Simulation summary

According to DFT-PBE, α-PbO2-type O<sub>2</sub>Sn [Pbcn] (remark: doubtful) has a static dielectric constant of 13. When O2Sn (P42/mnm) is measured, the static permittivity is 9 (ceramic). According to DFT-PBEsol, half-Heusler FeSbTa (+0.5% biaxial strain in the (001) plane) has a static dielectric constant of 36. At the DFT-PBE level, ordered Mg<sub>0.5</sub>Zn<sub>0.5</sub>Se [P6<sub>3</sub>mc] shows a static dielectric constant of 9. According to DFT-PBE, rock-salt SrTe [Fm-3m] (+1.2% uniaxial strain along [001]) has a static dielectric constant of 12. According to DFT-PBEsol, AlGa<sub>2</sub>S<sub>6</sub>Sc [R3] has a static dielectric constant of 24. At the DFT-PBE level, YAl2N3 [P3m1] shows a static dielectric constant of 12. At the DFT-PBEsol level, ordered Mg<sub>0.5</sub>Cd<sub>0.5</sub>Te [P3m1] (remark: doubtful) shows a static dielectric constant of 9. According to DFT-PBE, Mg<sub>2</sub>O<sub>3</sub>Zn [P-3m1] (-1.2% uniaxial strain along [0001]) has a static dielectric constant of 15. According to DFT-PBEsol, AlInO<sub>3</sub> [R3m] (-3% biaxial strain in the (11-20) plane, other dimensions held) has a static dielectric constant of 9. According to DFT-PBEsol, ordered Hf<sub>0.5</sub>Zr<sub>0.5</sub>GeO<sub>4</sub> [Cm] (on the lattice of HfZrTi2O8) has a static dielectric constant of 14. According to DFT-PBE, GaAlN2 [P3m1] (+1.5% biaxial strain in the (0001) plane) has a static dielectric constant of 10. At the DFT-PBEsol level, Mg3Zn2CdO6 [P31m] (remark: doubtful) shows a static dielectric constant of 8. According to DFT-PBE, CsNaS [P4/nmm] has a static dielectric constant of 10. According to DFT-PBE, AlCl3 [P321, trigonal] has a static dielectric constant of 20. At the DFT-PBEsol level, wurtzite AlAs (-1.2% uniaxial strain along [11-20]) shows a static dielectric constant of 11. In experiments on unstrained AlAs (F-43m), the static permittivity is 10.06 (300 K, derived from the measured refractive index). According to DFT-PBE, Al<sub>2</sub>O<sub>6</sub>ScY [P-3m1] has a static dielectric constant of 18. According to DFT-PBE, ordered Al<sub>0.5</sub>Ga<sub>0.5</sub>As [P-4m2] (on the lattice of AlGaP2) has a static dielectric constant of 12. According to DFT-PBE, AgCl<sub>6</sub>Cs<sub>2</sub>In double perovskite [Fm-3m] (at 1 GPa) (remark: doubtful) has a static dielectric constant of 10. At the DFT-PBE level, GaP (+2.4% biaxial strain in the (001) plane, other dimensions held) (remark: doubtful) shows a static dielectric constant of 14. Experimentally, unstrained GaP (zincblende, F-43m) has a static permittivity of 11.1 (300 K). At the DFT-PBEsol level, NaCO2 [P21/c] shows a static dielectric constant of 6. According to DFT-PBEsol, INaO<sub>3</sub> [P2<sub>1</sub>3] has a static dielectric constant of 9. At the DFT-PBEsol level, SeTe<sub>2</sub>Zn<sub>3</sub> [I-4m2] (-1.2% uniaxial strain along [001]) (remark: doubtful) shows a static dielectric constant of 11. At the DFT-PBE level, Al<sub>5</sub>InP<sub>6</sub> [P31m] shows a static dielectric constant of 11. According to DFT-PBE, AuKO<sub>6</sub>Se [P312] (at 8 GPa) has a static dielectric constant of 8.